[r²SCAN] Nb3N2 [Immm]: ΔH_f = -1.07 eV/atom
[r2SCAN+rVV10] BiInTe [P21/m]: ΔH_f = -0.30 eV/atom
[r²SCAN] Ca3Si2P4 [P21/c]: ΔH_f = -1.04 eV/atom
[HSE] rock-salt MnO [Fm-3m]: ΔH_f = -1.89 eV/atom; vs experiment: formation enthalpy = -385.2 kJ/mol (powder, tabulated thermochemical value)
[r²SCAN] ilmenite CdSnO3: ΔH_f = -1.64 eV/atom
[r2SCAN+rVV10] La3Pb2Br2 [P-3m1], no spin: ΔH_f = -1.31 eV/atom
[r²SCAN] Ca2Sn3O8 [C2/m]: ΔH_f = -2.34 eV/atom
[r²SCAN] Hf3Ti2Ga3 [P63/mcm]: ΔH_f = -0.56 eV/atom
[r²SCAN] ScTi2N [Cmmm]: ΔH_f = -1.02 eV/atom
[r²SCAN] ThFe4B [P6/mmm]: ΔH_f = -0.12 eV/atom
[r²SCAN] TiZn2In [P4/mmm]: ΔH_f = -0.23 eV/atom
[r2SCAN+rVV10] zinc-blende BeS [F-43m]: ΔH_f = -1.24 eV/atom; vs experiment: formation enthalpy = -56 kcal/mol (zincblende, 298.15 K, solution calorimetry)
[r²SCAN] Ti4SiC3 [P63/mmc]: ΔH_f = -0.94 eV/atom
[r²SCAN] SrSbF5 [Pbcm]: ΔH_f = -3.27 eV/atom
[r²SCAN] Ti3CuO [Cmcm]: ΔH_f = -1.25 eV/atom
[r2SCAN+rVV10] KDy2Cu3S5 [Cmcm]: ΔH_f = -1.47 eV/atom
[HSE] SrLa3MgGaO8 [Amm2]: ΔH_f = -3.04 eV/atom
[r²SCAN] Cu2ZnSiSe3S [P1]: ΔH_f = -0.54 eV/atom
[r2SCAN+rVV10] KNa2YI6 [R3]: ΔH_f = -1.55 eV/atom
[r²SCAN] TaFePd6 [P4/mmm]: ΔH_f = -0.32 eV/atom
[r²SCAN] ErHf2Sn [Cmcm]: ΔH_f = -0.50 eV/atom
[r2SCAN+rVV10] O3-NaScO2: ΔH_f = -3.16 eV/atom
[HSE06+D3] wurtzite CdTe [P63mc]: ΔH_f = -0.47 eV/atom; vs experiment: CdTe (zincblende, F-43m): formation enthalpy = -100 kJ/mol
[r²SCAN] RuGa2 [Fddd]: ΔH_f = -0.43 eV/atom; vs experiment: formation enthalpy = -123 kJ/mol (powder, high-temperature direct synthesis calorimetry)